| crystal | space group | functional | remark | result | experimental value |
|---|---|---|---|---|---|
| ordered InSb$_{0.5}$As$_{0.5}$ | P1 | DFT-PBEsol | - | ρ 5.647 g/cc; average nearest-neighbour interatomic distance 2.683 Å; a-axis length 7.719 Å; lattice parameter b 7.721 Å; lattice parameter c 7.725 Å | - |
| SrCuOSe | Cmcm | DFT-PBEsol | - | ρ 5.183 g/cc; average nearest-neighbour interatomic distance 2.162 Å; a-axis length 4.114 Å; lattice parameter b 18.14 Å; lattice parameter c 4.227 Å; avg. 1NN shell distance (Se site) 2.297 Å | - |
| Hf$_2$MoN$_3$ | P$\bar{3}$m1 | DFT-r2SCAN | - | ρ 12.36 g/cc; average nearest-neighbour interatomic distance 2.204 Å; a-axis length 3.196 Å; lattice parameter c 7.520 Å; average distance from the Hf site to its 6 nearest neighbors 2.230 Å | - |
| HfMoCo2Si2 | Pmn21 | DFT-PBE | - | ρ 9.224 g/cc; average nearest-neighbour interatomic distance 2.398 Å; a-axis length 3.645 Å; lattice parameter b 6.253 Å; lattice parameter c 7.084 Å; average distance from the Hf site to its 11 nearest neighbors 2.762 Å | - |
| Mg$_4$NSbCl$_2$ | I$\bar{4}$m2 | DFT-PBEsol | - | ρ 3.251 g/cc; average nearest-neighbour interatomic distance 2.400 Å; a-axis length 5.108 Å; lattice parameter c 11.90 Å; average distance from the Sb site to its 6 nearest neighbors 2.758 Å | - |
| ordered In$_{0.5}$Ga$_{0.5}$ | C2/m | DFT-PBEsol | - | ρ 6.914 g/cc; average nearest-neighbour interatomic distance 2.961 Å; a-axis length 5.683 Å; lattice parameter b 3.469 Å; lattice parameter c 4.799 Å; conventional unit cell angle β 110.5 deg | - |
| LS2 (Li$_2$Si$_2$O$_5$) | I4$_1$/a | DFT-PBEsol | - | ρ 1.827 g/cc; average nearest-neighbour interatomic distance 1.677 Å; a-axis length 12.03 Å; lattice parameter c 7.543 Å; average distance from the Li site to its 3 nearest neighbors 1.909 Å | Li2Si2O5 (Cc): density = 2.454 g/cm³ |
| Al2NAs | P-4m2 | DFT-PBE | - | ρ 3.717 g/cc; average nearest-neighbour interatomic distance 2.099 Å; a-axis length 3.537 Å; lattice parameter c 5.102 Å; average distance from the Al site to its 2 nearest neighbors 1.999 Å | - |
| Hf3NbO8 | P4/mmm | DFT-PBE | - | ρ 9.612 g/cc; average nearest-neighbour interatomic distance 2.193 Å; a-axis length 3.594 Å; lattice parameter c 10.11 Å; average distance from the Nb site to its 8 nearest neighbors 2.179 Å | - |
| cubic YSn$_3$ | - | DFT-PBE | - | ρ 7.009 g/cc; average nearest-neighbour interatomic distance 3.341 Å; a-axis length 4.724 Å; average distance from the Y site to its 12 nearest neighbors 3.341 Å | a = 4.667 Å (experimental value quoted from Kawashima et al.) |
| Ta$_2$MnFe | P4/mmm | DFT-PBEsol | - | ρ 14.18 g/cc; average nearest-neighbour interatomic distance 2.619 Å; a-axis length 3.031 Å; lattice parameter c 6.023 Å; average distance from the Ta site to its 8 nearest neighbors 2.620 Å | - |
| Hf$_2$Si$_4$CGe$_5$ | P3m1 | DFT-PBEsol | - | ρ 6.144 g/cc; average nearest-neighbour interatomic distance 2.304 Å; a-axis length 3.461 Å; lattice parameter c 22.00 Å; avg. 1NN shell distance (Hf site) 2.634 Å | - |
| CrNbHfN3 | P3m1 | DFT-PBEsol | not the ground state | ρ 9.985 g/cc; average nearest-neighbour interatomic distance 2.136 Å; a-axis length 3.097 Å; lattice parameter c 7.317 Å; average distance from the Nb site to its 6 nearest neighbors 2.213 Å | - |
| Ga$_2$BP$_3$ | Cc | DFT (LDA) | - | ρ 4.111 g/cc; average nearest-neighbour interatomic distance 2.084 Å; a-axis length 6.212 Å; lattice parameter b 10.85 Å; lattice parameter c 6.154 Å; conventional unit cell angle β 108.6 deg | - |
| TiTaSe$_2$Te$_2$ | P$\bar{6}$m2 | rev-vdW-DF2 | - | ρ 7.272 g/cc; average nearest-neighbour interatomic distance 2.695 Å; a-axis length 3.537 Å; lattice parameter c 13.53 Å; average distance from the Ti site to its 6 nearest neighbors 2.764 Å | - |
| ordered GeS$_{0.5}$Se$_{1.5}$ | P$\bar{3}$m1 | PBE+D3(BJ) | - | ρ 5.319 g/cc; average nearest-neighbour interatomic distance 2.527 Å; a-axis length 3.551 Å; lattice parameter c 23.69 Å; average distance from the Ge site to its 6 nearest neighbors 2.534 Å | - |